{"formula": "C16H18Br2N2Zn", "sg": "P21/m", "xc": "r2SCAN+rVV10", "volume [Å³/atom]": 10.7}
{"formula": "La4Mg7Ge6", "sg": "C2/m", "xc": "DFT (r2SCAN)", "volume [Å³/atom]": 23.9, "observed": "volume = 23.76 Å³/atom (296 K, diffraction)"}
{"formula": "N6 Na3 Nb1 Np2", "sg": "P-1", "xc": "DFT (r2SCAN)", "volume [Å³/atom]": 13.8}
{"formula": "Cs1 Ge1 N1 O1", "sg": "Pca21", "xc": "DFT (r2SCAN)", "volume [Å³/atom]": 18.6}
{"formula": "Ca5Au6", "sg": "Immm", "xc": "DFT (r2SCAN)", "volume [Å³/atom]": 25.6}
{"formula": "Cu2 Mo1 Ni4", "sg": "Cmmm", "xc": "DFT (r2SCAN)", "volume [Å³/atom]": 11.5}
{"formula": "Al3 Cu2 La2", "sg": "C2/m", "xc": "DFT (r2SCAN)", "volume [Å³/atom]": 20.7}
{"formula": "Ag1 Cl6 Mo1 Rb1", "sg": "P312", "xc": "r2SCAN+U+rVV10", "volume [Å³/atom]": 30.2}
{"formula": "Pb3 Se1 Zr5", "sg": "P63/mcm", "xc": "DFT (r2SCAN)", "volume [Å³/atom]": 22.4}
{"formula": "Cs4Np3VS8", "sg": "R-3m", "xc": "r2SCAN+rVV10", "volume [Å³/atom]": 28.4}
{"formula": "O18 Os7 Ra2", "sg": "P-1", "xc": "DFT (r2SCAN)", "volume [Å³/atom]": 12.5}
{"formula": "C17H11NO", "sg": "P-1", "xc": "r2SCAN+rVV10", "volume [Å³/atom]": 9.6}
{"formula": "Ag1 Ni1 Pt6", "sg": "P4/mmm", "xc": "DFT (r2SCAN)", "volume [Å³/atom]": 15.0}
{"formula": "H3 Si1 Te1", "sg": "P-1", "xc": "r2SCAN+rVV10", "volume [Å³/atom]": 18.4}
{"formula": "Al3 Cu2 Sc1", "sg": "P6/mmm", "xc": "DFT (r2SCAN)", "volume [Å³/atom]": 15.6}
{"formula": "IBr4", "sg": "P1", "xc": "r2SCAN+rVV10", "volume [Å³/atom]": 35.5}